Computed values

Compound; Symmetry; System; experimental value; Method; Remark; Result
Lu2GaAlO6 (lutetium gallium aluminum oxide); C2/m; -; -; DFT (PBE); -; directionally averaged hole effective mass (harmonic mean) 2.610 m_0
ScNbSi2; Pmc21; -; -; DFT (PBE); -; electronic DOS in a window of about ±0.2 eV centered on the Fermi energy 0.267 states/eV per atom
Li2NbSbO6; R3; R3 ordering, 77% unlike pairs; -; SevenNet-0 (machine-learned potential); -; energy measured from that of the R3 ordering with an unlike-pair fraction of 46% -2.163 meV atom⁻¹
LiNbO3 (lithium niobium oxide); P4mm; +2.25% shear deformation between [001] and [110]; -; MACE-MPA-0 (machine-learned potential); -; "energy difference ΔE with respect to the unstrained lattice 0.409 meV atom⁻¹; stress in shear 0.444 GPa"
GeHf3O8; Cmmm; -; -; MACE-MPA-0 (machine-learned potential); -; average volume per atom 12.0 A^3/atom
face-centered cubic Au; -; -; shear modulus 28 GPa (fcc, 293 K), Young's modulus 80 GPa (fcc, 293 K), C11 186 GPa (fcc), C12 157 GPa (fcc, single crystal, 298 K), C44 43.6 GPa (fcc, single crystal), Poisson's ratio 0.44 (polycrystal, 295 K); EAM (force field); -; "Hill shear modulus 27.54 GPa; Hill Young's modulus EH 78.32 GPa; C11 186.6 GPa; C12 157.5 GPa; C44 42.22 GPa; Poisson's ratio (Voigt–Reuss–Hill average) 0.422"
Sc4InN5 (scandium indium nitride); R-3m; (0001)-plane biaxial strain: +3%, cell clamped out of plane; -; r2SCAN meta-GGA; -; electron effective mass m* 0.44 m_0
intermetallic AuAg2In2; Aea2; -; -; PET-OMAD-S (machine-learned potential); without LO-TO splitting; highest phonon wavenumber at q = 0 (without LO–TO splitting) 181 1/cm